First-principles data

compound  symmetry  theory  remark  Pugh ratio (K/G)  longitudinal sound velocity [km s⁻¹]  transverse elastic wave velocity vt [km s⁻¹]  Debye velocity [km s⁻¹]  Debye temperature [K]  minimum lattice thermal conductivity [W/(m K)]  lab value
ZnSr2Si3  Fmmm  r2SCAN  metallic, and in good metals electrons carry most of the heat  1.29  5.71  3.53  3.89  407  0.88  -
SnLaGe  Cmcm  r2SCAN  metallic, and in good metals electrons carry most of the heat  1.74  4.12  2.35  2.61  257  0.54  -
Al7Ti3  C2/m  r2SCAN  metallic, and in good metals electrons carry most of the heat  1.34  8.13  4.97  5.49  654  1.6  -
LaPdScS3  P21/m  r2SCAN  metallic, and in good metals electrons carry most of the heat  2.71  4.87  2.42  2.72  297  0.73  -
LaNiRu2Ga4  R-3m  r2SCAN  metallic, and in good metals electrons carry most of the heat  2.24  4.85  2.56  2.87  332  0.84  -
Zr4ScN4  I4/m  r2SCAN  metallic, and in good metals electrons carry most of the heat  1.59  7.65  4.47  4.96  622  1.6  -
Pr4Si2O7Se3  I41/amd  r2SCAN  -  2.20  5.48  2.92  3.26  377  0.95  -
Cd5Rh2  Pbam  r2SCAN  metallic, and in good metals electrons carry most of the heat  2.98  3.96  1.91  2.14  240  0.61  -
Zr3GeC  Cmcm  r2SCAN  metallic, and in good metals electrons carry most of the heat  1.60  6.43  3.75  4.16  477  1.1  -
C10H12MnN2O8S2  P21/c  r2SCAN+rVV10  -  2.33  4.63  2.42  2.71  377  1.2  -
RuYCaSrO6  Pc  r2SCAN  -  2.07  6.90  3.74  4.17  525  1.4  -
NbO5As  Pnma  r2SCAN  -  2.86  6.78  3.31  3.72  441  1.2  -
AlZnTm  P63/mmc  r2SCAN  metallic, and in good metals electrons carry most of the heat  1.31  4.68  2.88  3.18  350  0.80  -
Mn5Ta4Ti  P4/mmm  r2SCAN  metallic, and in good metals electrons carry most of the heat  2.21  5.46  2.90  3.24  401  1.1  -
Sc2CoZn  Cmcm  r2SCAN  metallic, and in good metals electrons carry most of the heat  1.61  5.55  3.24  3.59  415  1.0  -
C4H14ClErO9  C2/c  r2SCAN+rVV10  -  2.22  4.62  2.45  2.74  389  1.2  -
Bi2MnSe4  C2/m  r2SCAN+rVV10  -  2.35  3.30  1.72  1.93  192  0.42  -
InIrGd4  F-43m  r2SCAN  metallic, and in good metals electrons carry most of the heat  2.28  3.29  1.73  1.94  192  0.42  -
Co8Ca3B6  Fmmm  r2SCAN  metallic, and in good metals electrons carry most of the heat  1.62  7.47  4.35  4.82  647  1.8  -
ZrBi3Ag3Se8  R-3m  r2SCAN+rVV10  -  2.64  3.43  1.72  1.93  195  0.44  -
CoK6Se4  P63mc  r2SCAN+rVV10  -  2.05  3.61  1.96  2.19  207  0.42  -
PdP3O9  P-1  r2SCAN  -  0.97  4.57  3.01  3.30  408  1.0  -
Cr2MgAg2O8  Amm2  r2SCAN  -  4.44  4.38  1.82  2.06  256  0.78  -
InTe  R-3m  r2SCAN+rVV10  -  1.73  2.69  1.54  1.71  154  0.30  InTe (I4/mcm): Debye temperature 169 K (single crystal, calorimetric, T^3 term of the specific heat)